Computed values

formula & symmetry & system & functional & remark & theoretical VBM–CBM gap [eV] & experiment \\
\hline
GeSi$_2$C$_2$ & No. 160 & external pressure of 3 GPa & GFN1-xTB (tight binding) & - & 0.0 & - \\
Pb$_3$ZrTi$_2$O$_9$ & No. 99 & - & DFT-PBE & doubtful: it relaxed to a cell whose proportions differ from the given one's by over 8% & 1.8 & - \\
NiAs-type NiS & - & -2.4% biaxial strain parallel to (0001) & DFT-PBEsol & - & 0.0 & unstrained NiS (hexagonal NiAs-type, low-temperature phase, P63/mmc): band gap 0.15 eV (single crystal, optical reflectivity) \\
WV$_2$MoO$_{10}$ & - & 2D sheet & HSEsol & - & 2.6 & - \\
Na$_6$Cl$_5$I & No. 65 & +0.5% biaxial strain parallel to (001) & HSE06@PBE & - & 5.7 & - \\
ZrPtP2Cl2 & Pm & -0.5% uniaxial strain along [100] & rev-vdW-DF2 & - & 0.1 & - \\
RuVCN & No. 186 & - & DFT-PBEsol & - & 0.0 & - \\
ZnBi2Te4 & - & sheet, on the lattice of MnBi2Te4 & DFT-PBEsol & - & 0.6 & - \\
ordered InP$_{0.6}$As$_{0.4}$ & No. 8 & uniaxially strained by +2.4% along [010], zero transverse strain & DFT (LDA) & - & 0.0 & InP0.6As0.4 (alloy, F-43m): band gap 0.93 eV (film, 4 K, photoluminescence) \\
Mg3As2 & Pn-3m & +0.8% biaxial strain in the (001) plane & SCAN & - & 1.1 & unstrained Mg3As2 (cubic, Ia-3): band gap 2.6 eV \\
SnPtS4 & P2/m & at 1 GPa & DFT (r2SCAN) & - & 0.7 & - \\
MgZnSi$_2$N$_4$ & No. 4 & -0.8% [100] uniaxial strain & DFT-PBEsol & - & 3.7 & - \\